DFT results

| Formula | Space group | Case | Theory | Remark | Result | measured |
|---|---|---|---|---|---|---|
| monoclinic NiTa<sub>3</sub>Si<sub>4</sub> | Pm | biaxially strained by -4.5% in the (001) plane | RPBE | - | total energy per atom referenced to zero strain 37.06 meV atom⁻¹; mean in-plane stress σ<sub>∥</sub> (positive = tensile) -9.855 GPa | - |
| trigonal SnGe<sub>3</sub> | P-3m1 | biaxially strained by +4.5% in the (0001) plane | PW91 | - | computed band gap E<sub>g</sub> 0.00 eV | - |
| orthorhombic TiZrHf<sub>2</sub>N<sub>4</sub> | Cmmm | applied [001]–[010] shear of +1.8% | DFT (PBE) | - | near-Fermi-level density of states (DOS, window half-width ≈ 0.2 eV) 0.370 states/eV per atom; total energy per atom referenced to zero strain 1.505 meV atom⁻¹; τ 2.359 GPa | - |
| monoclinic MoAs<sub>2</sub> | C2/m | - | DFT (PBEsol) | - | mean atomic volume 16.6 Å^3/atom | MoAs2 (C2): volume = 16.77 Å³/atom (diffraction) |
| monoclinic TaScSr<sub>2</sub>O<sub>6</sub> | C2/m | - | SCAN | - | computed band gap E<sub>g</sub> 3.82 eV | - |
| CoPtB | Fmmm | - | DFT (PBE) | - | net spin moment 0.37 μB/atom | - |
| tetragonal YFeAsS | P4/nmm | ↑↓↑↓ spin stacking of (001) planes | WC | - | net spin moment 0.00 μB/atom | - |
| monoclinic NiPd<sub>2</sub>PtSi<sub>4</sub> | Pm | - | PET-OMat-S (machine-learned potential) | - | lowest optical phonon frequency at Γ (imaginary shown as negative) 74.06 cm-1 | - |
| rhombohedral AuPt | R-3m | - | DFT (r2SCAN) | - | near-Fermi-level density of states (DOS, window half-width ≈ 0.2 eV) 0.537 states/eV per atom; mean Fermi velocity ⟨v<sub>F</sub>⟩ 6.931 10⁵ m/s | - |
| y-Y<sub>2</sub>Si<sub>2</sub>O<sub>7</sub> | - | +2% [100] uniaxial strain | HSE06@PBE | - | computed band gap E<sub>g</sub> 7.04 eV | - |
| monoclinic Nb<sub>3</sub>TaC<sub>4</sub> | C2/m | - | MACE-MPA-0 (machine-learned potential) | - | formation enthalpy -0.57 eV per atom | - |
| monoclinic SrTeO<sub>3</sub> | P2<sub>1</sub>/m | lattice parameters set to BaTeO<sub>3</sub> values | r2SCANh | - | computed band gap E<sub>g</sub> 3.49 eV | - |
| Sn<sub>3</sub>SSe<sub>3</sub>Te<sub>2</sub> | - | 2D form | optB88-vdW | doubtful | E<sub>vac</sub> − E<sub>F</sub> 5.73 eV | - |
| R8 Ge | R-3 | +2.4% biaxial strain in the (0001) plane, other dimensions held | DFT (PBE) | - | total energy per atom referenced to zero strain 10.54 meV atom⁻¹; mean in-plane stress σ<sub>∥</sub> (positive = tensile) 3.071 GPa | - |
| α-PbO | P4/nmm | -1.5% biaxial strain in the (001) plane | r2SCAN+D3(BJ) | - | mean atomic volume 19.7 Å^3/atom | unstrained PbO (P4/nmm): volume = 19.83 Å³/atom (295 K, diffraction) |
| tetragonal K<sub>2</sub>Si<sub>2</sub>O<sub>5</sub> | I4<sub>1</sub>/a | biaxially strained by -2% in the (110) plane | DFT (PBEsol) | doubtful | harmonic mean of the directional hole effective masses 5.028 m₀ | - |
| B2SbP | P-4m2 | - | DFT (PBEsol) | - | θ<sub>D</sub>^el 635.0 K | - |
| trigonal W<sub>2</sub>Se<sub>3</sub>Te | P3m1 | - | DFT (r2SCAN) | - | computed band gap E<sub>g</sub> 0.86 eV | - |
| ZrTiSi2 | Pmc21 | - | PET-OMat-S (machine-learned potential) | - | mean atomic volume 16.5 Å^3/atom | - |
| cubic Ge<sub>3</sub>As<sub>4</sub> | I-43d | biaxially strained by +0.8% in the (001) plane | DFT (r2SCAN) | - | computed band gap E<sub>g</sub> 0.00 eV | - |
| zinc-blende SiGe | - | - | GFN1-xTB (tight binding) | - | mean atomic volume 23.1 Å^3/atom | - |
| monoclinic Y<sub>2</sub>Cl<sub>3</sub> | C2/m | biaxially strained by +1.2% in the (001) plane | PET-OMat-S+D3(BJ) (machine-learned potential) | - | total energy per atom referenced to zero strain 1.235 meV atom⁻¹; mean in-plane stress σ<sub>∥</sub> (positive = tensile) 0.649 GPa | - |
| fcc Ni | - | applied [110]–[001] shear of +2.25% | MACE-MPA-0 (machine-learned potential) | - | total energy per atom referenced to zero strain 2.345 meV atom⁻¹; τ 3.055 GPa | - |
| trigonal ZnCd<sub>3</sub>S<sub>4</sub> | P3m1 | lattice parameters set to Cd<sub>3</sub>ZnSe<sub>4</sub> values | Stillinger-Weber (force field) | without LO-TO splitting | highest-frequency Γ mode without LO–TO splitting 387 cm-1 | - |
| tetragonal Ti<sub>3</sub>SrBa<sub>2</sub>O<sub>9</sub> | P4mm | biaxially strained by +1.6% in the (001) plane | DFT-LDA | - | total energy per atom referenced to zero strain 6.497 meV atom⁻¹; mean in-plane stress σ<sub>∥</sub> (positive = tensile) 5.644 GPa | - |
| trigonal Ti<sub>2</sub>Se<sub>3</sub>Te | P3m1 | biaxially strained by -1% in the (0001) plane | DFT-LDA | - | density of states at the Fermi level 0.462 states/eV per atom; total energy per atom referenced to zero strain 1.737 meV atom⁻¹; mean in-plane stress σ<sub>∥</sub> (positive = tensile) -1.168 GPa | - |
| beta-Si<sub>3</sub>N<sub>4</sub> | - | biaxially strained by -0.8% in the (10-10) plane | DFT (PBEsol) | - | total energy per atom referenced to zero strain 1.987 meV atom⁻¹; mean in-plane stress σ<sub>∥</sub> (positive = tensile) -3.840 GPa | - |
| VO2(B) | C2/m | -2% uniaxial strain along [100] | DFT (PBEsol) | - | near-Fermi-level density of states (DOS, window half-width ≈ 0.4 eV) 0.426 states/eV per atom; spin polarization ratio near the Fermi energy 81.61 %; maximum spin magnetic moment on a single atom 1.128 Bohr magnetons; total energy per atom referenced to zero strain 2.910 meV atom⁻¹; uniaxial stress (tension positive) -3.839 GPa | - |
| SrPt2As2 | P4/nmm | - | PET-OMat-S (machine-learned potential) | - | mean atomic volume 20.5 Å^3/atom | - |
| rhombohedral TiVCN | R3m | -1.2% [0001] uniaxial strain | PET-OMAD-S (machine-learned potential) | - | mean atomic volume 9.0 Å^3/atom | - |
| hexagonal MoTaS<sub>4</sub> | P-6m2 | biaxially strained by -1.5% in the (0001) plane | DFT-LDA | - | near-Fermi-level density of states (DOS, window half-width ≈ 0.2 eV) 0.379 states/eV per atom | - |
| alpha-quartz SiO<sub>2</sub> | - | biaxially strained by +0.5% in the (0001) plane | PBE+D4 | - | computed smallest direct gap 6.076 eV | unstrained SiO2 (P42/mnm): optical gap = 8.75 eV (single crystal, 290 K, optical absorption threshold) |